First-principles data

At the DFT-r2SCAN level, TiNbSb (space group I4/mmm) shows an enthalpy of formation of -0.47 eV/atom.
At the PBEsol+DMFT level, HfPdPb (space group F-43m) shows a calculated electronic band gap of 0.20 eV.
According to DFT-r2SCAN, AgCuIn2 (space group P-6m2) has an enthalpy of formation of 0.09 eV/atom.
At the r2SCAN-L level, TiPt2Se3Te3 (space group P31m) (remark: doubtful: it includes the strain energy of another functional's geometry) shows an enthalpy of formation of -0.54 eV/atom.
At the DFT-HSE06 level, Hf2FeSi (space group Cmcm) (remark: doubtful: it relaxed to a cell whose proportions differ from the given one's by over 8%) shows a density of electronic states g(E) within roughly 0.2 eV on either side of the Fermi level of 0.348 states/eV per atom, a spin polarization P close to the Fermi level of 7.11 % and a largest single-site spin moment (m_max) of 2.450 Bohr magnetons.
At the WC level, NiWO4 (space group P2/c) (+4.5% uniaxial strain along [010], other dimensions held) shows a total magnetic moment per atom of 0.33 μB per atom.
According to DFT-HSE06, Ta4Nb3 (space group P6/mmm) has a cell volume per atom of 18.4 A^3/atom.
According to DFT-PBEsol, CuCr2S4 (space group C2/m) (remark: not the ground state) has a cell volume per atom of 14.4 A^3/atom. When CuCr2S4 (Fd-3m) is measured, the volume is 16.86 Å³/atom (diffraction).
At the DFT-HSE06 level, orthorhombic Cu2ZnGeS4 (+1.6% uniaxial strain along [010], other dimensions held) shows a calculated electronic band gap of 1.79 eV. Experimentally, unstrained Cu2ZnGeS4 (orthorhombic, Pmn21) has a band gap of 2.1 eV.
At the DFT-PBEsol level, Ni2In-type SrF2 (at 12 GPa) shows a median energy of optical transitions of 13.91 eV.
According to DFT-PBEsol, CsMnC3N3 (space group Fm-3m) has a lattice parameter along the a axis of 9.963 Å, a mass density of 3.572 g cm⁻³, a mean distance to the closest neighbouring atom of 1.573 Å, a minimum first-shell coordination distance d_min of N of 1.187 Å and a distance from N to its farthest first-shell neighbor of 1.187 Å.
According to optB88-vdW, C6H6IP (space group P21/m) (-2.4% uniaxial strain along [010], other dimensions held) has a mh* (harmonic average over directions) of 2.871 m0.